Computed values

YTlGeCl6 [P312] | DFT (LDA) | mean atomic volume: 28.0 Å3/atom
SnGeSi4 [P3m1], -1.6% uniaxial strain along [0001] | DFT-HSE06 | mean atomic volume: 22.5 Å3/atom
Bi3SbSe2Te4 [R3m, no. 160], ε_[1-100] = -0.75%, uniaxial | r2SCAN+D3(BJ) | lattice parameter along the a axis: 4.262 Å | lattice constant c: 61.02 Å | D_calc: 7.319 g/cc | nearest-neighbor distance averaged over all atoms: 2.993 Å | shortest Bi–neighbor distance in the first coordination shell: 2.877 Å | longest Bi–neighbour distance in the first coordination sphere: 3.263 Å
CaH2 [P42/mnm] | PET-OMAD-S (machine-learned potential) | mean atomic volume: 15.2 Å3/atom [measured: CaH2 (Pnma): volume 12.25 Å³/atom (150 K, diffraction)]
BaZn3Si [I4mm, no. 107] | DFT-r2SCAN | lattice parameter along the a axis: 4.396 Å | lattice constant c: 10.87 Å
Sr8CoIrAu2 [I4/mmm] | HSEsol (remark: doubtful: the run may have ended in a false, metastable or unconverged electronic or spin state) | mean density of states in a window of roughly ±0.4 eV centred on E_F: 0.517 states/eV per atom | spin polarization near the Fermi level: -0.07 % | mixing enthalpy with respect to P4/mmm Sr4IrAu and P4/mmm Sr4CoAu: 15.05 meV per atom
MgCuPdAu [Pmmm, no. 47] | rMS-RPBEl | ΔH_f: -0.48 eV atom⁻¹
InAlSe3 [C2/m, no. 12], at 3 GPa | HSE06+D3(BJ) | frequency of the lowest Γ-point optical mode (negative values denote imaginary frequencies): 42.26 cm^-1
Sr2PI [P-3m1, no. 164] | vdW-DF-cx | mean atomic volume: 34.0 Å3/atom
Li3N [Pm-3m, no. 221], ε_[001] = +2%, uniaxial | DFT-r2SCAN | mean atomic volume: 14.7 Å3/atom [measured: unstrained Li3N (P6/mmm): volume 11.36 Å³/atom (diffraction)]
Ga2ZnGeO6 [R3] | r2SCAN+D3(BJ)-ATM | mean atomic volume: 9.7 Å3/atom
HfSc3Co2 [Fmm2, no. 42] | DFT-PBEsol | frequency of the lowest Γ-point optical mode (negative values denote imaginary frequencies): 100.3 cm^-1
Al6GaP4As3 [R3m, no. 160] | DFT (LDA) | computed minimum direct band gap: 1.568 eV
ordered W0.25Mo0.75Se2 [P-6m2, no. 187], ε_[11-20] = +1.5%, uniaxial | HSE06+D3(BJ) | computed band gap E_g: 1.10 eV
Mg4SnS4Te [R3m], on the lattice of Cd4SnS4Te | AM05 | computed minimum direct band gap: 1.409 eV
Cu2ZnCl4 [I-42m, no. 121] | DFT-PBEsol | effective mass of electrons: 0.32 m_e
LaLuAg2Cu2Zn6 [Imm2] | r2SCAN+SOC | mean density of states in a window of roughly ±0.4 eV centred on E_F: 0.445 states/eV per atom
YZrB4 [P6/mmm, no. 191] | PET-OMAD-S (machine-learned potential) | compression modulus: 195 GPa
RbNaCdO2 [C2/m, no. 12] | DFT-PBEsol | ΔH_f: -1.15 eV atom⁻¹
HgCu [P-6m2] | DFT-PBEsol | C33: 175.6 GPa | C44: 52.11 GPa | Poisson's ratio (Hill): 0.380 | polycrystalline longitudinal sound velocity: 3.236 km s⁻¹ | transverse elastic wave velocity in the polycrystal: 1.423 km s⁻¹ | Debye temperature from elastic wave velocities: 188.1 K
Au3Pd2In [P-6m2, no. 187] | DFT-r2SCAN | compression modulus: 139 GPa
CsO4Br [I41/amd] | PBEsol+D3(BJ) | mean atomic volume: 19.1 Å3/atom [measured: volume 20.42 Å³/atom (diffraction)]
CsSn2F5 [I4/mmm, no. 139] | HSE06+BSE | refractive index at 589 nm including excitonic effects: 2.214
SrGaPO [P3m1, no. 156], fixed BaGaPO cell | ωB97X | computed band gap E_g: 6.60 eV
CdSnS2 [Amm2, no. 38], fixed PbSnS2 cell | rVV10 | frequency of the lowest Γ-point optical mode (negative values denote imaginary frequencies): -97.08 cm^-1
NiAlGe [F-43m, no. 216], ε_[110] = +2.4%, uniaxial | DFT-PBEsol | mean atomic volume: 14.7 Å3/atom
Nb2B [R3m] | rev-vdW-DF2 (remark: doubtful: it includes the strain energy of another functional's geometry) | ΔH_f: -0.24 eV atom⁻¹
Ta2Si [I4/mcm, no. 140], biaxially strained by +3% in the (001) plane, cell otherwise fixed | PET-OMAD-S (machine-learned potential) (remark: without LO-TO splitting) | top zone-centre optical mode: 393 cm^-1
TiSe [P63/mmc, no. 194], ε_[0001] = -0.5%, uniaxial | DFT (LDA) | mean density of states in a window of roughly ±0.2 eV centred on E_F: 0.610 states/eV per atom | Fermi-surface average of v_F: 2.412 10⁵ m/s | energy difference ΔE with respect to the unstrained lattice: 0.523 meV per atom | uniaxial normal stress (compression negative): -0.995 GPa
TlNbO3 [R3m] | r2SCAN+D3(BJ) | frequency of the lowest Γ-point optical mode (negative values denote imaginary frequencies): 109.0 cm^-1 | mean high-frequency relative permittivity: 6.171 | directionally averaged long-wavelength refractive index: 2.484
Na2In2SeTe3 [C2, no. 5] | DD-RSH-CAM | computed band gap E_g: 2.61 eV
Lu4PdPt3P4 [Fmm2, no. 42] | DFT-r2SCAN | D_calc: 11.58 g/cc | nearest-neighbor distance averaged over all atoms: 2.569 Å | lattice parameter along the a axis: 7.561 Å | unit-cell parameter b: 8.157 Å | lattice constant c: 14.10 Å | average distance between Pt and its 3 nearest neighbours: 2.354 Å